According to DFT-r2SCAN, ZnEuGeS4 (Fddd, no. 70) has a crystal cohesive energy of 3.89 eV/atom.

Experimentally, BaSe (Fm-3m) has a formation enthalpy of -89 kcal/mol (298.15 K). At the revPBE level, rock-salt BaSe shows an enthalpy of formation of -2.04 eV/atom.

According to r²SCAN+D4, NiYC2 (Amm2, no. 38) has an enthalpy of formation of -0.44 eV/atom.

At the r²SCAN+D3 level, stannite-type SnCoCu2S4 (remark: with PBEsol+U's ε∞) shows a highest Γ phonon frequency (with NAC) of 354 cm⁻¹.

Experiment gives In2SrO4 (Pnma) a = 9.809, b = 3.265, c = 11.449 Å (diffraction, on the paper's own axes). At the vdW-DF3-opt2 level, CaFe2O4-type In2SrO4 shows a unit-cell edge length a of 9.854 Å, a unit-cell parameter b of 3.292 Å and a c lattice constant of 11.551 Å.

In experiments on Ag5CsTe3 (P42/mnm), the volume is 27.51 Å³/atom (diffraction). According to r²SCAN+D3, Ag5CsTe3 (P42/mnm, no. 136) has an atomic volume of 27.0 Å^3/atom.

According to PET-OMAD, Reuss's bound at 300 K, on a structure that the potential relaxed and DFT didn't, MgIn2S4 (Imma) has a K_0 of 78 GPa.

Experimentally, AgYbGe (P-62m) has a = 7.05, c = 4.14 Å (hexagonal ZrNiAl-type, 300 K, diffraction). At the rVV10 level, AgYbGe (P-62m, no. 189) shows a unit-cell edge length a of 7.211 Å and a c lattice constant of 4.276 Å.

In the lab, Ga2Ru (Fddd) shows a formation enthalpy of -123 kJ/mol (powder, high-temperature direct synthesis calorimetry). At the r²SCAN+rVV10 level, Ga2Ru (Fddd, no. 70) shows an enthalpy of formation of -0.46 eV/atom.

According to r²SCANh, CaCuP2O7 (P21/c) has a Cu spin magnetic moment m_s of 0.77 Bohr magnetons.

As measured, H3PO4 (P21/c) has a formation enthalpy of -1279 kJ/mol (single crystal, 298.15 K, relative to white phosphorus). At the HSEsol level, H3PO4 (P21/c, no. 14) shows an enthalpy of formation of -1.67 eV/atom.

At the HSE06+D3 level, Heusler Rh2MnGe (Fm-3m) shows an atomic volume of 13.3 Å^3/atom.